Within DFT-LDA, monoclinic SnSi4 in C2/m, no. 12 is found to have a density of states within about 0.2 eV of the Fermi level of 0.199 states/eV per atom.
hexagonal CaInGe in P-62m, no. 189 was studied in LAK (remark: doubtful), where its density of states within about 0.2 eV of the Fermi level equals 0.294 states/eV per atom.
Within LDA (VWN), tetragonal HfZr2CN2 in I4mm, no. 107 is found to have a density of states within about 0.2 eV of the Fermi level of 0.267 states/eV per atom.
TaGe in F-43m was studied in rSCAN, where its density of states within about 0.2 eV of the Fermi level equals 0.685 states/eV per atom, its mean Fermi velocity equals 4.367 10⁵ m/s, its elastic constant C11 equals 110.3 GPa, its elastic constant C12 equals 89.19 GPa and its elastic constant C44 equals -6.86 GPa.
TiN in P63/mmc (on the lattice of HfN) was studied in SCAN, where its density of states within about 0.2 eV of the Fermi level equals 0.465 states/eV per atom.
Within PBE+D3(BJ), trigonal vanadium(IV) sulfide in P-3m1, no. 164 (using the SnS2 cell parameters) is found to have a density of states within about 0.2 eV of the Fermi level of 1.157 states/eV per atom, a mean Fermi velocity of 1.364 10⁵ m/s, a spin polarisation near the Fermi level of 89.75 % and a largest spin moment on one atom of 1.195 μB.
NaSb2 in Fd-3m was studied in GGA-PBEsol (remark: doubtful), where its density of states within about 0.2 eV of the Fermi level equals 0.337 states/eV per atom.
Within RPBE, L12 TaCo3 is found to have a density of states within about 0.2 eV of the Fermi level of 0.902 states/eV per atom and a mean Fermi velocity of 2.637 10⁵ m/s.
cubic tantalum(IV) carbide was studied in GGA-PBE, where its density of states within about 0.2 eV of the Fermi level equals 0.319 states/eV per atom, its mean Fermi velocity equals 9.505 10⁵ m/s, its shear modulus (Hill average) equals 218.7 GPa, its Young's modulus (Hill average) equals 536.4 GPa, its elastic constant C11 equals 725.9 GPa and its elastic constant C12 equals 127.6 GPa. When it is measured, the shear modulus is 220 GPa (B1, 300 K), the Young's modulus is 560 GPa, the C11 is 595 GPa (B1, single crystal, ultrasonics) and the C12 is 150 GPa (B1, single crystal, neutron data).
In5N2As3 in R3m was studied in r2SCAN+D3(BJ)-ATM, where its density of states within about 0.2 eV of the Fermi level equals 0.124 states/eV per atom.
Within GGA-PBEsol, monoclinic Zr2Nb2Si3Ge in Pm, no. 6 (using the Ti2Nb2Si3Ge cell parameters) (remark: doubtful: the average over energy may be far from the value at the Fermi level itself, and can even change the other way) is found to have a density of states within about 0.2 eV of the Fermi level of 0.437 states/eV per atom.
A 2D sheet of niobium(IV) sulfide was studied in DFT-LDA, where its density of states within about 0.2 eV of the Fermi level equals 0.621 states/eV per atom.
monoclinic Fe2BSb in P21, no. 4 (+1.5% biaxial strain parallel to (001)) was studied in GGA-PBE, where its density of states within about 0.2 eV of the Fermi level equals 0.652 states/eV per atom, its spin polarisation near the Fermi level equals -39.11 %, its largest spin moment on one atom equals 2.323 μB, its energy relative to the unstrained cell equals 3.465 meV/atom and its mean in-plane stress, positive in tension equals 2.679 GPa.
Within GGA-PBE, RhAl2Ni in P3m1 is found to have a density of states within about 0.2 eV of the Fermi level of 0.645 states/eV per atom, a mean Fermi velocity of 3.761 10⁵ m/s, a Drude plasma energy (mean over directions) of 4.889 eV, a Drude plasma energy (in the basal plane) of 5.526 eV, a Drude plasma energy (along c) of 3.260 eV and a resistivity times mean free path, ρλ (mean over directions) of 9.696 10⁻¹⁶ Ω m².
Within SCAN, Ga2NP in P3m1 is found to have a density of states within about 0.2 eV of the Fermi level of 0.060 states/eV per atom.
Within GGA-PBE, rhombohedral ZrTiN2 in R-3m, no. 166 (-0.8% biaxial strain parallel to (0001)) is found to have a density of states within about 0.2 eV of the Fermi level of 0.376 states/eV per atom, an energy relative to the unstrained cell of 2.119 meV/atom and a mean in-plane stress, positive in tension of -3.672 GPa.
1T-NbTe2 in P-3m1 (+3% biaxial strain in the (0001) plane) was studied in optB86b-vdW, where its density of states within about 0.2 eV of the Fermi level equals 0.723 states/eV per atom, its mean Fermi velocity equals 3.957 10⁵ m/s, its energy relative to the unstrained cell equals 16.03 meV/atom and its mean in-plane stress, positive in tension equals 3.151 GPa.
trigonal TiNbAlC in P-3m1, no. 164 (+1.5% biaxial strain parallel to (0001)) was studied in PW91, where its density of states within about 0.2 eV of the Fermi level equals 0.332 states/eV per atom.
PdFe in Pm-3m was studied in GGA-PBEsol (remark: not the ground state), where its density of states within about 0.2 eV of the Fermi level equals 1.424 states/eV per atom, its mean Fermi velocity equals 2.852 10⁵ m/s, its spin polarisation near the Fermi level equals -84.23 % and its largest spin moment on one atom equals 2.975 μB. When PdFe (P4/mmm) is measured, the ordered moment is 3.01 μB (powder, for Fe, neutron diffraction at room temperature).
Within WC, C54 TiSi2 in Fddd (at 3 GPa) is found to have a density of states within about 0.2 eV of the Fermi level of 0.358 states/eV per atom.
Within GGA-PBE, monoclinic Nb2V2CN3 in Cm, no. 8 (-1% strain applied along the [001] axis) is found to have a density of states within about 0.2 eV of the Fermi level of 0.465 states/eV per atom, an energy relative to the unstrained cell of 1.177 meV/atom and a uniaxial stress, positive in tension of -3.800 GPa.
tetragonal Hf2ZrC2N in I4mm, no. 107 was studied in GGA-PBE, where its density of states within about 0.2 eV of the Fermi level equals 0.206 states/eV per atom, its Drude plasma energy (mean over directions) equals 5.408 eV, its Drude plasma energy (in the basal plane) equals 5.468 eV, its Drude plasma energy (along c) equals 5.287 eV, its resistivity times mean free path, ρλ (mean over directions) equals 14.02 10⁻¹⁶ Ω m² and its resistivity times mean free path, ρλ (in the basal plane) equals 13.73 10⁻¹⁶ Ω m².
Within PW91, cubic Pt3Li in Pm-3m, no. 221 is found to have a density of states within about 0.2 eV of the Fermi level of 0.596 states/eV per atom, a shear modulus (Hill average) of 79.13 GPa, a Young's modulus (Hill average) of 207.7 GPa, an elastic constant C11 of 256.5 GPa, an elastic constant C12 of 148.4 GPa and an elastic constant C44 of 102.2 GPa.
VNbO4 in Cmmm (at 4 GPa) was studied in r²SCAN, where its density of states within about 0.2 eV of the Fermi level equals 0.405 states/eV per atom, its spin polarisation near the Fermi level equals 81.25 % and its largest spin moment on one atom equals 1.595 μB.